First-principles data

| Crystal | Symmetry | System | Method | Remark | Result | expt. |
|---|---|---|---|---|---|---|
| SrAlGeH | P3m1, #156 | (10-10) plane strained biaxially by +2%, remaining dimensions unchanged | r2SCAN | doubtful: the cell may not be fully relaxed | shortest center-to-vertex distance in the H coordination polyhedron 1.733 Å; longest H bond length in the first coordination shell 1.733 Å | - |
| Ta2W3Ge | Cmmm, #65 | - | PBEsol | - | density of states N(E) averaged over approximately EF ± 0.2 eV 0.529 states/eV per atom | - |
| Li8Si | I4/mmm | - | r2SCAN | doubtful | length of lattice vector a 8.430 Å; lattice constant c 4.383 Å; mean distance to the closest neighbouring atom 2.598 Å | - |
| C6Br3I3 | C2/c, #15 | - | vdW-DF-C09 | doubtful: it includes the strain energy of another functional's geometry | formation energy from the elements 0.1 eV/atom | - |
| corundum-type In2O3 | - | under +2.25% shear between [1-100] and [11-20] | PBEsol | - | strain energy 1.337 meV atom⁻¹; σ_shear 1.479 GPa | - |
| LiNbCoAl | F-43m, #216 | under uniaxial strain of -2.4% in the [110] direction | SG4 | - | volume 13 Å3/atom | - |
| CrWN2 | Cm, #8 | (001)-plane biaxial strain: -0.75% | PBEsol | - | volume 9 Å3/atom | - |
| NiAl2 | C2/m, #12 | (100)-plane biaxial strain: +1.5% | r2SCAN | - | density of states N(E) averaged over approximately EF ± 0.2 eV 0.370 states/eV per atom; strain energy 4.610 meV atom⁻¹; average of the two in-plane principal stresses (tension taken as positive) 3.731 GPa | - |
| C18H12AuS12 | P-1, #2 | - | optB88-vdW | doubtful: it includes the strain energy of another functional's geometry | formation energy from the elements 0.0 eV/atom | - |
| CoCrS2Br2 | - | sheet, uniaxial strain of +1% parallel to the shortest primitive vector | LDA | - | total magnetic moment per atom 0.5 μB per atom | - |
| GaAl5P5N | P3m1, #156 | - | PBEsol | - | formation energy from the elements -0.5 eV/atom | - |
| MnFePtCo | Imm2 | -2.4% uniaxial strain along [100] | LDA | - | total magnetic moment per atom 0.0 μB per atom | - |
| NiAs-type ScTe | - | -2.4% strain along the [11-20] axis, no transverse cell relaxation | MACE-MPA-0 (machine-learned potential) | - | strain energy 4.473 meV atom⁻¹; σ (uniaxial, tension positive) -2.405 GPa | - |
| SrRuFeP2 | I-4m2, #119 | - | LDA | - | computed band gap Eg 0.0 eV | - |
| Y4SiPTeSe | Imma | C2/m order with 100% unlike pairs | r2SCAN | - | density ρ 5.045 g cm⁻³; mean distance to the closest neighbouring atom 2.902 Å; length of lattice vector a 8.312 Å; b-axis length 11.79 Å; lattice constant c 8.347 Å | - |
| HgZn5S5Se | P3m1 | - | PET-MAD-S 1.6 (machine-learned potential) | - | elastic constant C44 22.87 GPa; Poisson's ratio (Voigt–Reuss–Hill average) 0.323; longitudinal wave velocity of the polycrystalline aggregate 4.569 km/s; speed of sound (shear waves, polycrystal) 2.336 km/s; Debye temperature from elastic wave velocities 281.9 K | - |
| wurtz-stannite Cu2ZnSiS4 | - | under uniaxial strain of +1.5% in the [010] direction | HSE06 | - | computed band gap Eg 2.7 eV | unstrained Cu2ZnSiS4 (orthorhombic wurtz-stannite, Pmn21): optical gap = 3.25 eV (optical band edge) |
| simple cubic Sb | - | - | PBEsol | - | volume 29 Å3/atom | volume = 31.55 Å³/atom (diffraction) |
| Cs2BaCd2S4 | C2/m, #12 | - | v2-sregTM | - | electron effective mass 0.31 m_0 | - |
| HgO | Pm-3m, #221 | - | r2SCAN | - | computed band gap Eg 0.0 eV | HgO (Pnma): band gap = 1.9 eV (powder) |
| Zr2Ti2C3 | C2/m | - | SOGGA11 | - | computed band gap Eg 0.0 eV | - |
| AgCuZn4 | C2/m | -4.5% biaxial strain in the (100) plane | r2SCAN | - | longest Zn bond length in the first coordination shell 3.062 Å; out-of-plane strain ε⊥ for the (100) orientation 7.438 % | - |
| Fe | Fm-3m, #225 | - | r2SCAN | - | density of states N(E) averaged over approximately EF ± 0.2 eV 0.815 states/eV per atom; average electron speed at the Fermi level 4.369 10⁵ m/s; near-EF spin polarization -68.03 % | - |
| Hg4Se3Te | R3m | +2% biaxial strain in the (0001) plane | r2SCAN | - | volume 32 Å3/atom | - |
| PbFBr | - | sheet, lattice fixed to that of PbFI | HSE06 | - | computed band gap Eg 4.0 eV | - |
| NiAg3 | P4/nmm, #129 | - | PBEsol+DMFT | - | computed band gap Eg 0.0 eV | - |
| Ca2YRuO6 | C2/m, #12 | lattice fixed to that of Ca2ScRuO6 | r2SCAN | - | total magnetic moment per atom 0.3 μB per atom | - |
| Nb6PdGa | Pm-3, #200 | - | PBEsol+DMFT | - | maximum dynamically screened moment of a d shell in the paramagnetic state 0.200 μ_B; max. d-shell μ_inst 1.748 μ_B; mass enhancement m*/m 1.160 | - |
| C6H12N2S4 | P-1, #2 | external pressure of 1 GPa | mTASK | doubtful | electron effective mass 0.64 m_0 | - |
| C2H6Br2SSe | P21/c, #14 | - | r2SCAN+D3(BJ) | - | length of lattice vector a 6.529 Å; b-axis length 6.945 Å; lattice constant c 16.14 Å; density ρ 2.779 g cm⁻³; mean distance to the closest neighbouring atom 1.497 Å; β (conventional cell) 100.7 ° | a = 6.518, b = 6.895, c = 16.17 Å (single crystal, 100 K, single-crystal X-ray diffraction, on the paper's own axes) |
| Nb8Ni3Au | C2/m, #12 | - | MACE-MPA-0 (machine-learned potential) | without LO-TO splitting | highest optical phonon frequency at Γ 223 cm-1 | - |
| HfFeMg4 | F-43m, #216 | - | mBEEF | not the ground state | formation energy from the elements 0.4 eV/atom | - |